First-principles data

With r²SCAN+D4, we obtain for gadolinium cuprate in I4/mmm a spin moment of Gd of 6.84 μB and a spin moment of Cu of 0.48 μB.
Measurements on CaMgSi (Pnma) find a band gap of 0.26 eV (photoemission). With PBE0, we obtain for calcium magnesium silicide in Pnma a calculated least direct gap of 0.90 eV.
Experimentally, FeAl2O4 (Fd-3m) has a shear modulus of 83.95 GPa (spinel, 298 K, Hill average from single-crystal constants, ultrasonic pulse), a Poisson's ratio of 0.324 (spinel, 298 K, Hill average from single-crystal constants, ultrasonic pulse), a C11 of 266 GPa (hercynite, spinel, single crystal, 298 K) and a C12 of 182.5 GPa (single crystal, MHz ultrasonics). Calculations on iron aluminate spinel with rev-vdW-DF2 yield an isotropic shear modulus of 71.2 GPa, an isotropic Young's modulus of 190 GPa, an isotropic Poisson's ratio of 0.335, an elastic constant C11 of 244 GPa, an elastic constant C12 of 166 GPa and an elastic constant C13 of 166 GPa.
Measurements on Pd2Ge (P-62m) find a = 6.67 Å (C22). Calculations on hexagonal Pd₂Ge with RPBE yield a lattice constant a of 6.808 Å and a lattice constant c of 3.545 Å.